Computed values

## Rb2BeSiO4 [F-43m]
r2SCAN meta-GGA results
average volume per atom: 13 Å³ per atom

## WMoSe$_{2}$S$_{2}$ [Cmc2$_{1}$]
HSE06+D3 results
theoretical min. direct gap: 1.90 eV
bandgap calculated with spin–orbit coupling (SOC): 1.61 eV
crystal density: 7.13 g/cm³
energy relative to competing phases: 56 meV/atom
measured: WMoSe2S2 (alloy, P63/mmc): optical gap = 1.74 eV (nanostructure, UV-Vis absorbance)

## TaFeCo [Imma]
r2SCAN meta-GGA results
average vacancy-set energy: 2.13 eV

## CuNiVO$_{4}$ [Cmcm]
r2SCAN+U results
crystal density: 5.24 g/cm³
energy relative to competing phases: 24 meV/atom

## NaBiS2 [Fd-3m], (100) surface
r2SCAN meta-GGA results
VBM depth below vacuum: 5.0 eV

## Ru$_{3}$GaGe$_{2}$ [P$\bar{3}$m1]
r2SCAN meta-GGA results
crystal density: 10.61 g/cm³
energy relative to competing phases: 4 meV/atom
atomization energy per atom: 5.20 eV per atom
DOS at E$_{F}$: 0.26 per eV per atom

## ZrPH [P4/nmm]
r2SCAN meta-GGA results
crystal density: 5.28 g/cm³
energy relative to competing phases: 233 meV/atom
atomization energy per atom: 4.73 eV per atom
DOS at E$_{F}$: 0.23 per eV per atom

## GeW$_{2}$Se$_{4}$S [P3m1]
r2SCAN meta-GGA results
heat of formation: -0.5 eV per atom

## SnGe$_{2}$S$_{5}$ [R3m]
r2SCAN+rVV10 results
heat of formation: -0.4 eV per atom

## HfAl4C4 [P63mc]
HSE06 hybrid DFT results
theoretical min. direct gap: 1.40 eV
bandgap calculated with spin–orbit coupling (SOC): 0.64 eV

## Cu$_{2}$SiS$_{3}$ [P4$_{2}$/mnm]
r2SCAN meta-GGA results
crystal density: 3.82 g/cm³
energy relative to competing phases: 35 meV/atom
atomization energy per atom: 4.07 eV per atom
measured: Cu2SiS3 (hexagonal (wurtzite), P63mc): density = 3.81 g/cm³ (experimental, not X-ray)

## AcLaN2 [Cm], (10-1) facet, atoms: as cut
r2SCAN+rVV10 results
VBM depth below vacuum (semi-local functional): 2.90 eV
electron affinity χ from a semilocal functional: 2.04 eV

## Y$_{2}$TaO$_{4}$(PO$_{4}$) [I$\bar{4}$m2]
r2SCAN meta-GGA results
theoretical band gap E$_{g}$: 5.0 eV

## La$_{2}$Si$_{2}$O$_{7}$ (lanthanum disilicate) [C2/m]
r2SCAN meta-GGA results
crystal density: 4.58 g/cm³
energy relative to competing phases: 62 meV/atom
atomization energy per atom: 6.80 eV per atom
measured: La2Si2O7 (type G (pseudo-orthorhombic, P21/n), P21/c): density = 4.61 g/cm³ (powder, 293 K, pycnometer)

## GdRhO3 [Pnma]
HSE06 hybrid DFT results
theoretical min. direct gap: 2.49 eV

## Ba$_{2}$Ta$_{7}$O$_{9}$S [P4mm]
r2SCAN meta-GGA results
compression modulus: 143 GPa

## BaCu2Au3 [P6/mmm]
r2SCAN meta-GGA results
average volume per atom: 20 Å³ per atom

## Sc$_{9}$In$_{2}$N$_{8}$ [R$\bar{3}$m], nonmagnetic calculation
r2SCAN+rVV10 results
crystal density: 5.02 g/cm³
atomization energy per atom: 6.24 eV per atom
DOS at E$_{F}$: 0.192 per eV per atom

## LiGeSi$_{3}$As$_{4}$ [C2/m]
r2SCAN+rVV10 results
modulus of elasticity in shear: 19 GPa
modulus of elasticity in tension: 48 GPa

## Ti$_{2}$SnO$_{6}$ [P321]
r2SCAN meta-GGA results
average volume per atom: 11 Å³ per atom

## NaLiMgSiTe$_{4}$ [I$\bar{4}$]
derived from HSE06, and from the study of doping limits (r2SCAN, against HSE06's band edges) results
doping-limit window width: 0.60 eV

## Pd$_{5}$CuSn$_{2}$ [Pbam]
GGA-PBEsol results
crystal density: 11.25 g/cm³
energy relative to competing phases: 7 meV/atom
DOS at E$_{F}$: 0.37 per eV per atom

## Li$_{3}$Ti$_{3}$Ta$_{5}$Ir$_{8}$Si$_{8}$ (010) surface [Amm2]
r2SCAN meta-GGA results
surface energy γ: 2.6 J/m2

## AgNiF$_{3}$ [Pnma]
r2SCAN, with the LDA for the positron results
lifetime of delocalized positrons in the perfect lattice: 138 ps

## CrV$_{2}$Te$_{3}$ [P6$_{3}$22]
r2SCAN+rVV10 results
average volume per atom: 23 Å³ per atom

## Al4Mo2O9 [P-3c1], (0001) surface
r2SCAN meta-GGA results
surface energy γ: 2.5 J/m2

## Sc$_{3}$HfC$_{2}$ [P$\bar{3}$m1]
r2SCAN meta-GGA results
heat of formation: -0.6 eV per atom

## Dy$_{3}$Sc$_{2}$Ga$_{3}$O$_{12}$ [I4$_{1}$/acd]
r2SCAN meta-GGA results
compression modulus: 164 GPa

## Rb2Pd3S4 [Fmmm]
r2SCAN meta-GGA results
crystal density: 4.56 g/cm³
energy relative to competing phases: -67 meV/atom
atomization energy per atom: 3.71 eV per atom

## Li$_{3}$Ca$_{2}$PN$_{4}$ [P2$_{1}$], gap: HSE06, wavelength: 589, thickness: 500
r2SCAN with independent particles and HSE06's gap results
polarization anisotropy of the absorption onset: 0.50 eV
α at λ = 589 nm: 0.00 per μm
theoretical maximum solar cell efficiency for a film 500 nm thick: 0.2 %
electronic contribution to the relative permittivity at the independent-particle level: 4.34
Abbe number V$_{d}$: 22.4

## CdZn2Sn3N6 [P21]
r2SCAN+rVV10 results
heat of formation: -0.1 eV per atom

## Lu$_{3}$Co [Pnma]
r2SCAN meta-GGA results
heat of formation: -0.1 eV per atom